Lattice constant a: calculated and measured

BaMg2Bi2 (P-3m1): calculated: r²SCAN 4.875 Å; GGA-PBEsol 4.852 Å; GGA-PBE 4.919 Å; DFT-LDA 4.811 Å | experiment: 4.86 Å (diffraction)
CsCl-type CaTl (Pm-3m): calculated: GGA-PBE 3.904 Å; GGA-PBEsol 3.818 Å; r²SCAN 3.858 Å | experiment: 3.858 Å (CsCl type (B2)); 3.847 Å (diffraction); 3.855 Å (CsCl type); 3.851 Å (CsCl type)
BaAuBi (P63/mmc): calculated: r²SCAN 4.929 Å; GGA-PBE 4.972 Å; GGA-PBEsol 4.878 Å | experiment: 4.886 Å (diffraction)
SrN2 (I4/mmm): calculated: GGA-PBEsol 3.776 Å; GGA-PBE 3.85 Å; r²SCAN 3.81 Å | experiment: 3.805 Å (298 K, powder X-ray diffraction)